DFT results

DFT (PBEsol) predicts that Ta2NbWSe8 [#2] has an energy of formation of -0.5 eV per atom.
PBE+D3 predicts that ordered Cd0.5Hg0.5I2 [#115] has a hole mass (harmonic mean over directions) of 0.624 m_e.
MACE-MPA-0+D3(BJ) (machine-learned potential) predicts that Ca3SiSe [#74] ((001) plane strained biaxially by -2%) has a lowest optical phonon at the zone centre (negative if imaginary) of -53.70 cm⁻¹.
DFT (PBEsol) predicts that TiRu3Al6 [#38] (biaxially strained by +2% in the (010) plane, cell otherwise fixed) has a density of states within about 0.2 eV of the Fermi level of 0.443 states/eV per atom, an energy relative to the unstrained cell of 12.80 meV/atom and a mean in-plane stress, positive in tension of 6.900 GPa.
DFT (PBE) predicts that In2ScAlO4 [P-3m1] has a bulk modulus of 125 GPa.
PET-MAD-S 1.6 (machine-learned potential) predicts that TaNbC2 [P4/mmm] has an energy relative to the R-3m order of 3.732 meV/atom.
In experiments on unstrained GaN (2H, P63mc), the band gap is 3.39 eV (direct). r2SCAN meta-GGA gives gallium nitride (GaN) [#119] (in the unit cell of MnN) a calculated band gap of 3.0 eV.
r2SCAN meta-GGA gives Ga5AlP6 [C222] (+1.2% biaxial strain in the (001) plane) (remark: without LO-TO splitting) a top optical phonon of 441 cm⁻¹.
revPBE predicts that ScGaO3 [#155] (remark: doubtful) has a hole mass (harmonic mean over directions) of 1.440 m_e.
LDA (VWN) predicts that MoGeSi [#107] ((001) plane strained biaxially by -1%) has a density of states within about 0.2 eV of the Fermi level of 0.147 states/eV per atom.
BLYP gives CrGeTe2 [Pnnm] (-0.8% biaxial strain in the (001) plane) a calculated band gap of 0.0 eV.
DFT (PBE) gives BeGeCTe [#24] ((010) plane strained biaxially by +3%) a calculated band gap of 0.0 eV.
SevenNet-0 (machine-learned potential) predicts that Rh2O3(II)-type indium oxide has an energy relative to the Pbca structure of 8.70 meV/atom.
SevenNet-0 (machine-learned potential) predicts that CdSnW2O8 [#3] has a volume of 14 Å³ per atom.
PBE0 predicts that cubic lead titanate has a calculated band gap of 3.4 eV.
Experimentally, unstrained SnO (P4/nmm) has a volume of 18.13 Å³/atom (296 K, diffraction). DFT-LDA predicts that α-tin monoxide [#129] ((001) plane strained biaxially by +2%) has a volume of 17 Å³ per atom.